With DFT (LDA), we obtain for the PtTiSi2 (1 0 0) surface (No. 31) (5.4 Å thick film) a near-Fermi-level density of states (DOS, window half-width ≈ 0.2 eV) of 0.962 states/eV per atom. Calculations on a Nb-on-W substitution in TiWSiGe (No. 25) (1 out of 8) with DFT-PBEsol yield a substitutional energy of -0.67 eV. With WC, we obtain for Tl5CdLi6 (No. 156) a near-Fermi-level density of states (DOS, window half-width ≈ 0.4 eV) of 0.353 states/eV per atom. With PET-OMat-S (machine-learned potential), we obtain for Ag substituting for Ge in Si2GeO6 (C2) (1 in 4) a substitutional energy of 8.25 eV. With RPBE, we obtain for Co6Ir3Pd (No. 6) a net spin moment of 1.15 μB per atom. With DFT (LDA), we obtain for the SnGa (1 0 0) surface (No. 119) (8.3 Å thick film) a work function of 4.09 eV. Calculations on the δ′-Al3Li (1 1 1) surface (11.6 Å thick film) with PBE+D3 yield a calculated band gap of 0.00 eV. With DFT-PBEsol, we obtain for the ZnBeO2 (1 1 0) surface (No. 122) (9.0 Å thick film) a mean nearest-neighbour (NN) spacing of 1.686 Å, a film thickness (nucleus to nucleus) of 7.857 Å and a separation of the closest pair of atoms of 1.532 Å. Calculations on Si3As4 (P-43m) with DFT-PBE yield a unit cell dimension a of 5.369 Å, a mass density of 4.120 g/cm³, a mean nearest-neighbour (NN) spacing of 2.427 Å and an average bond length from Si to its 4 closest atoms of 2.427 Å. With EAM (force field), we obtain for NiPt2Fe3 (C2/m) a polycrystalline shear modulus in the Voigt-Reuss-Hill approximation of 39.73 GPa, a Hill Young's modulus EH of 111.1 GPa, a maximum phonon frequency at Γ (simulation cell) of 263.5 cm-1, an excess enthalpy over a mechanical mixture of R-3m NiFe and R-3m PtFe of -35.50 meV atom⁻¹, a Hill-averaged Poisson ratio of 0.398 and a polycrystalline longitudinal sound velocity of 4.046 km s⁻¹. With PBE+D3(BJ), we obtain for an I-on-Se substitution (site 1 of 4) in Pt3Se4Te2 (No. 156) (1 out of 16) a unit cell dimension a of 3.887 Å, a length of lattice vector c of 14.76 Å, a mean distance between the dopant and its 3 nearest neighbours of 2.716 Å and an atomic volume change ΔΩ/Ω0 of 1.883 %. With DFT-PBE, we obtain for a neutral Sc-on-In antisite defect in InScYN3 (No. 44) (30-site supercell, all Δμ = 0 relative to the elemental phases) (remark: doubtful: it includes the strain energy of another functional's geometry) a formation energy E_f of -4.70 eV. Calculations on TlLi3Te3 (No. 221) with DFT-PBE yield a polycrystalline shear modulus in the Voigt-Reuss-Hill approximation of 9.74 GPa, a Hill Young's modulus EH of 26.04 GPa, a C11 of 51.84 GPa, a C12 of 13.97 GPa and a C44 of 6.03 GPa. Calculations on a 2D sheet of Ga3In3S3Te2Se with DFT (LDA) (remark: doubtful: it includes the strain energy of another functional's geometry) yield an E_f of -0.46 eV/atom. With DFT-r2SCAN, we obtain for a Ga-on-Si substitution (site 1 of 2) in MoSiC2 (No. 156) (25% Ga substitution) a unit cell dimension a of 3.152 Å, a length of lattice vector c of 11.03 Å and an atomic volume change ΔΩ/Ω0 of 2.605 %. Calculations on Al2PAs (No. 160) with DFT-PBEsol yield an atomic volume of 21.7 Å^3/atom. Calculations on a 2D sheet of graphite (C) (No. 194) (1-layer) with DFT (LDA) yield an energy of cleavage of 0.14 J/m2. Calculations on the Al3As2Sb (0 1 0) surface (No. 44) (12.4 Å thick film) with DFT-PBEsol yield an electron affinity χ of 4.38 eV. With PBE+rVV10L, we obtain for a neutral interstitial Li atom in Ta2Br5Cl3 (No. 8) (30-site supercell, all Δμ = 0 relative to the elemental phases) (remark: doubtful: it includes the strain energy of another functional's geometry) a formation energy E_f of -1.77 eV. Calculations on Al2Ga3P3As2 (No. 44) with DFT-PBE (remark: doubtful: it includes the strain energy of another functional's geometry) yield an E_f of -0.44 eV/atom. With DFT-PBEsol, we obtain for a neutral vacancy on the Y sublattice (site 3 of 3) in AlInY6N8 (No. 12) (supercell of 32 atoms) an average outward breathing displacement of the defect's nearest neighbours of 0.173 Å and a largest displacement of a host atom of 0.245 Å. With DFT-PBEsol, we obtain for the GaIn2Te2Se (11-20) surface (No. 156) (6.3 Å thick film) a work function of 4.61 eV. Calculations on Co6ZrGe6 (No. 191) with DFT-PBE yield an atomic volume of 13.3 Å^3/atom. As measured, it has a volume of 13.32 Å³/atom (diffraction). With DFT-r2SCAN, we obtain for Pt3W (No. 139) a near-Fermi-level density of states (DOS, window half-width ≈ 0.2 eV) of 0.647 states/eV per atom and a mean carrier speed at the Fermi energy of 4.506 10⁵ m/s. With DFT-r2SCAN, we obtain for VSiC2 (No. 156) a unit cell dimension a of 3.115 Å and a length of lattice vector c of 10.37 Å. With WC, we obtain for a neutral La-on-Ba antisite in Ba2LaNbO6 (C2/m) (30-atom cell, from the pure elements) (remark: doubtful: it includes the strain energy of another functional's geometry) a formation energy E_f of 0.52 eV. Calculations on Pt substituting for Au in β-Ti3Au (Pm-3n) (1 in 8) with DFT-r2SCAN yield a near-Fermi-level density of states (DOS, window half-width ≈ 0.4 eV) of 1.028 states/eV per atom. Calculations on a 2D sheet of SnTiS2Se2 (No. 8) (1-layer) with r2SCAN+D3(BJ) yield an E_f of -0.83 eV/atom. With vdW-DF-C09, we obtain for the (110) surface of rock-salt TaC (Fm-3m) (9.4 Å film) (remark: doubtful: it includes the strain energy of another functional's geometry) an E_surf of 3.90 J/m2. In the lab, TaC (phase not stated) shows a mean surface energy of 1.29 J/m² (1373 K). With SevenNet-l3i5+D3(BJ) (machine-learned potential), we obtain for Hf2AlRbS6 (No. 123) a K0 of 68 GPa. With DFT (LDA), we obtain for an In-on-Ga substitution (site 3 of 3) in AlGa3N3P (No. 156) (1 out of 12) (remark: doubtful: it includes the strain energy of another functional's geometry) a substitutional energy of 0.75 eV. With DFT-PBE, we obtain for a neutral Se-on-Pb antisite defect in rock-salt PbSe (No. 225) (supercell of 32 atoms) an average outward breathing displacement of the defect's nearest neighbours of -0.054 Å and a largest displacement of a host atom of 0.054 Å.